Task: estimate the DFT-PBEsol result for Al2B6N5P3 in P3m1 (-1.5% biaxial strain in the (0001) plane).
Answer: average volume per atom 9.0 A^3/atom

Q: What does r2SCAN+D3(BJ) give for BiSc3S2Te4 in R3m, #160?
A: The average volume per atom is 28.2 A^3/atom.

Q: What does DFT-PBEsol give for Hg3BeSeTe3 in Pmm2?
A: The average volume per atom is 29.6 A^3/atom.

Q: What does DFT-PBEsol give for ScInGaAl in Pmmm?
A: The average volume per atom is 18.5 A^3/atom.

Q: What does DFT-PBEsol give for YIn3N4 in P-43m?
A: The average volume per atom is 16.1 A^3/atom.

Q: What does DFT-HSE06 give for Mn2FeCoAl8 in I4/mmm, #139 (remark: doubtful)?
A: The average volume per atom is 12.9 A^3/atom.

Q: What does EAM (force field) give for MgTaCu4 in F-43m, #216?
A: The average volume per atom is 14.5 A^3/atom.

Q: What does PET-OMat-S (machine-learned potential) give for SrCa2O3 in P-3m1, #164 (4 GPa)?
A: The average volume per atom is 14.7 A^3/atom.

Task: estimate the DFT-r2SCAN result for In3AlAs2Sb2 in P3m1, #156.
Answer: average volume per atom 30.3 A^3/atom

Task: estimate the DFT-PBEsol result for InGaBAlAs4 in Pm, #6.
Answer: average volume per atom 21.5 A^3/atom

Q: What does DFT-r2SCAN give for In2Ga4AlSb7 in Imm2, #44?
A: The average volume per atom is 30.7 A^3/atom.

Q: What does PET-OMat-S (machine-learned potential) give for Ca8SnGeP2 in I4/mmm, #139 (2 GPa)?
A: The average volume per atom is 28.6 A^3/atom.

Task: estimate the DFT-HSE06 result for Ga6AlAsSb6 in Imm2, #44 (-0.5% [100] uniaxial strain).
Answer: average volume per atom 28.0 A^3/atom

Q: What does LAK give for WMo2Cr in F-43m, #216 (biaxially strained by -0.75% in the (001) plane)?
A: The average volume per atom is 15.0 A^3/atom.

Q: What does MACE-MPA-0 (machine-learned potential) give for TiTe (titanium(II) telluride) in P-6m2, #187?
A: The average volume per atom is 21.1 A^3/atom.
In experiments on TiTe (P63/mmc), the volume is 20.34 Å³/atom (diffraction).

Q: What does DFT-PBEsol give for Zr2As2TeSe in Imm2, #44?
A: The average volume per atom is 21.1 A^3/atom.

Q: What does PET-OMat-S+D3(BJ) (machine-learned potential) give for KCl2 in I4/mmm?
A: The average volume per atom is 31.0 A^3/atom.

Q: What does DFT-HSE06 give for CaZnRuSi2 in I-4m2, #119?
A: The average volume per atom is 16.8 A^3/atom.

Q: What does DFT-PBEsol give for Ba2ScO3 in Immm, #71?
A: The average volume per atom is 17.9 A^3/atom.

Task: estimate the OFR2 result for NbWPt2 in Pmmm, #47.
Answer: average volume per atom 15.5 A^3/atom

Q: What does PBE0-1/3 give for AlB2P3 in P3m1, #156?
A: The average volume per atom is 14.2 A^3/atom.

Q: What does DFT-PBEsol give for rock-salt InN in Fm-3m?
A: The average volume per atom is 12.5 A^3/atom.
Measurements on InN (P63mc) find a volume of 15.39 Å³/atom (diffraction).

Q: What does WC give for SrPt5 in P6/mmm (+1.2% biaxial strain in the (10-10) plane)?
A: The average volume per atom is 18.7 A^3/atom.
When unstrained SrPt5 (P6/mmm) is measured, the volume is 18.35 Å³/atom (diffraction).

Q: What does PBEsol+D3 give for MgZn2S3 in I-4m2, #119 (3 GPa)?
A: The average volume per atom is 19.1 A^3/atom.

Task: estimate the OFR2 result for CaInLaGa in F-43m, #216.
Answer: average volume per atom 26.9 A^3/atom

Q: What does DFT-r2SCAN give for CdTe (cadmium(II) telluride) in P4_2/mnm, #136?
A: The average volume per atom is 37.1 A^3/atom.
Experimentally, CdTe (F-43m) has a volume of 34.01 Å³/atom (diffraction).

Task: estimate the MACE-MPA-0 (machine-learned potential) result for BaAcO2Br in I4mm, #107.
Answer: average volume per atom 26.5 A^3/atom

Task: estimate the DFT-PBEsol result for VCu2 in P6/mmm, #191.
Answer: average volume per atom 11.8 A^3/atom

Q: What does DFT-HSE06 give for K2Sb2SSe3 in P1, #1?
A: The average volume per atom is 33.4 A^3/atom.

Task: estimate the AM05 result for half-Heusler ScAuSn in F-43m, #216 (8 GPa).
Answer: average volume per atom 20.6 A^3/atom
As measured, ScAuSn (F-43m) at ambient pressure has a volume of 22.04 Å³/atom (diffraction).

Task: estimate the PET-OMat-S (machine-learned potential) result for MgPd3Pt2 in P-3m1, #164.
Answer: average volume per atom 15.7 A^3/atom

Task: estimate the rVV10 result for STe2 in Fmmm.
Answer: average volume per atom 31.2 A^3/atom